Calculated properties

chalcopyrite ZnSiP2 (I-42d); diffusion Monte Carlo on cohesion (with LDA's fixed nodes); DMC cohesive energy: 3.48 eV/atom
SrC$_4$H$_4$O$_6$·H$_2$O (P2$_1$, No. 4); r²SCAN+rVV10; formation energy: -1.23 eV/atom
PbBaO$_2$ (C2/c, No. 15); r²SCAN; formation energy: -2.04 eV/atom
VCa$_2$O$_3$ (C2/m, No. 12), start: HSE06; spin-polarised G₀W₀@HSE06; separation between the conduction band edge and the lowest unoccupied d level in G₀W₀ starting from HSE06: 0.15 eV
petedunnite (CaZnSi2O6) (C2/c); PBE0; calculated minimum direct energy gap: 7.08 eV; ρ: 3.82 g/cm³; E$_{hull}$ (compound itself excluded from the hull): 31 meV atom⁻¹
CdBaOSe (P6$_3$mc, No. 186); r²SCAN; magnetic moment: 0.00 μB per atom
LaAs$_5$O$_9$ (Cm, No. 8); r²SCAN+rVV10; formation energy: -1.51 eV/atom
Ti$_2$Ca$_2$SrO$_7$ (I4/mmm, No. 139); HSE; calculated electronic band gap: 3.35 eV
Mn$_3$Nb$_3$C (I4$_1$md, No. 109); PBEsol+DMFT at 600 K with a fixed double counting; DMFT magnetic-ion character of the band-edge states (lesser of the two edge values, 0 if there is no gap or a broad band defines it): 0.00 %
Cr$_2$Ti$_4$Ge$_5$ (Ibam, No. 72); r²SCAN; shear modulus μ: 93 GPa; E: 221 GPa
Mn2Al (I4/mmm), (110) surface; r²SCAN; work function: 4.47 eV
Ta2FeB2 (P4/mbm); r²SCAN; magnetic polarization (J = μ_0M) from r2SCAN: 0.00 T
Cr$_{22}$WC$_6$ (Fm$\bar{3}$m, No. 225); r²SCAN; compression modulus: 104 GPa
AuCu3-type YSn3 (Pm-3m); r²SCAN; volume: 25.9 Å³ per atom
Cu$_2$CeSi$_2$ (I4/mmm, No. 139); r²SCAN; shear modulus μ: 78 GPa; E: 190 GPa
CaCoSi2 (P21/m), (101) surface, no spin; r²SCAN; surface energy σ: 1.24 J/m2
Sr3N2 (Ia-3); HSE; calculated minimum direct energy gap: 1.21 eV
VMn$_2$Ge (Fm$\bar{3}$m, No. 225); r²SCAN+DMFT at 600 K with a fixed double counting; DMFT magnetic-ion character of the band-edge states (lesser of the two edge values, 0 if there is no gap or a broad band defines it): 0.00 %
chalcopyrite magnesium germanium diarsenide, (116) slab; r²SCAN; surface energy σ: 0.74 J/m2
Pt$_2$Rh$_4$Ce$_2$B (I4/mmm, No. 139), (103) slab; r²SCAN; surface energy σ: 1.91 J/m2
Mg$_2$RaSb$_2$ (P$\bar{3}$m1, No. 164); r²SCAN+rVV10; shear modulus μ: 27 GPa; E: 66 GPa
Ga$_3$CuP$_2$Se$_2$ (C2, No. 5); r²SCAN; magnetic moment: 0.00 μB per atom
Nb$_2$SiC (P6$_3$/mmc, No. 194); the RPA on formation and cohesion (on r²SCAN's orbitals); RPA atomization energy per atom: 6.99 eV/atom; E$_f$ (RPA): -0.617 eV/atom
Ca$_3$BN$_3$ (P4/mmm, No. 123); r²SCAN; ρ: 2.82 g/cm³; E$_{hull}$ (compound itself excluded from the hull): -53 meV atom⁻¹; cohesive energy of the solid: 5.10 eV/atom
GaOF (P4$_1$2$_1$2, No. 92); optB86b-vdW; volume: 11.4 Å³ per atom
IrSr$_2$O$_5$ (Pnma, No. 62); r²SCAN+rVV10; maximum local magnetic moment: 1.02 μB; μ$_{0M}$: 0.00 T; energy gain of the FM state over the most stable alternative spin configuration: -56 meV per magnetic atom
MgSr$_3$O$_4$ (Amm2, No. 38), (211) slab; r²SCAN; surface energy σ: 0.76 J/m2
pilsenite (Bi$_4$Te$_3$); rev-vdW-DF2; volume: 34.8 Å³ per atom; vs expt.: volume = 34.22 Å³/atom (diffraction)
rhombohedral AlBiO$_3$ (R3c, No. 161); r²SCAN; ρ: 8.47 g/cm³; cohesive energy of the solid: 5.14 eV/atom; vs expt.: density = 8.201 g/cm³ (perovskite, from unit-cell volume)
ScYSi$_2$O$_7$ (C2, No. 5); diffusion Monte Carlo on cohesion (with LDA's fixed nodes); DMC cohesive energy: 6.875 eV/atom
silicon nitride imide (Si$_2$N$_3$H) (Cmc2$_1$, No. 36); r²SCAN+rVV10; shear modulus μ: 102 GPa; E: 234 GPa
β-indium(II) selenide; r²SCAN+rVV10; compression modulus: 28 GPa; vs expt.: InSe (3-layer polytype, R3m): bulk modulus = 35 GPa (ultrasonic measurement)